DFT results

Task: estimate the r2SCAN+SOC result for LaSc2Cu (space group P4mm) (on the lattice of LaY2Cu).
Answer: calculated band gap 0.0 eV

Task: estimate the r²SCAN result for Ga2NP (space group Pmn21) (remark: without LO-TO splitting).
Answer: highest zone-center phonon frequency 580 cm-1

Task: estimate the GGA-PBEsol result for Sr2SiO4 (space group Fddd).
Answer: formation energy -3.1 eV/atom
Experimentally, Sr2SiO4 (phase not stated) has a formation enthalpy of -2304.5 kJ/mol (298 K).

Q: What does r²SCAN give for CsCuSi2 (space group P4_2/mmc)?
A: The calculated smallest direct gap is 0.738 eV.

Task: estimate the HSE result for high-temperature hexagonal BaAl2O4.
Answer: calculated band gap 5.6 eV
In the lab, BaAl2O4 (P63) shows a band gap of 5.8 eV (approximate).

Task: estimate the GGA-PBEsol result for AgGaSe2 (space group P4_2/m).
Answer: volume 30 Å³/atom
When AgGaSe2 (I-42d) is measured, the volume is 24.42 Å³/atom (diffraction).

Task: estimate the HSE result for Zr4CN3 (space group R-3m) (+3% shear strain between [0001] and [1-100]).
Answer: density of states within about 0.2 eV of the Fermi level 0.250 states/eV per atom, energy relative to the unstrained cell 6.441 meV/atom and shear stress 5.685 GPa

Task: estimate the HSE result for NaInGeF6 (space group P312) (on the lattice of NaInSnF6).
Answer: calculated band gap 5.0 eV

Q: What does GGA-PBEsol give for GaAl4P4N (space group P1)?
A: The formation energy is -0.6 eV/atom.

Q: What does r²SCAN give for Ni2RhAl (space group P4/mmm) (on the lattice of Pt2RhAl)?
A: The net magnetic moment is 0.4 μB/atom.

Q: What does rVV10 give for InSiTe2S (space group C2)?
A: The shear modulus (Hill average) is 14.11 GPa, the Young's modulus (Hill average) is 36.35 GPa, the highest zone-centre vibration of the computed cell is 495.8 cm⁻¹, the energy of mixing from InSiTe3 and InSiS3 in the P-31m structure is 9.925 meV/atom and the Poisson's ratio (Hill average) is 0.288.

Q: What does HSE give for CsTlTiCl5Br (space group Imm2)?
A: The density is 3.750 g/cm³, the mean distance to the nearest neighbour is 2.612 Å, the lattice constant a is 7.169 Å, the lattice constant b is 7.526 Å, the lattice constant c is 10.54 Å and the mean distance from the Ti site to its 6 nearest neighbours is 2.371 Å.

Q: What does GGA-PBEsol give for BaMg3Se4 (space group P63/mmc) (remark: without LO-TO splitting)?
A: The highest zone-center phonon frequency is 302 cm-1.

Q: What does LAK give for W3Te5S (space group Cm) (remark: doubtful: it includes the strain energy of another functional's geometry)?
A: The formation energy is -0.1 eV/atom.

Task: estimate the r²SCAN result for PtCu (space group P4/nmm).
Answer: density of states within about 0.2 eV of the Fermi level 0.728 states/eV per atom and mean Fermi velocity 4.610 10⁵ m/s

Task: estimate the HSE result for MoAl2 (space group P2/m).
Answer: calculated band gap 0.0 eV
In experiments on MoAl2 (phase not stated), the band gap is 0 eV (metallic, no gap).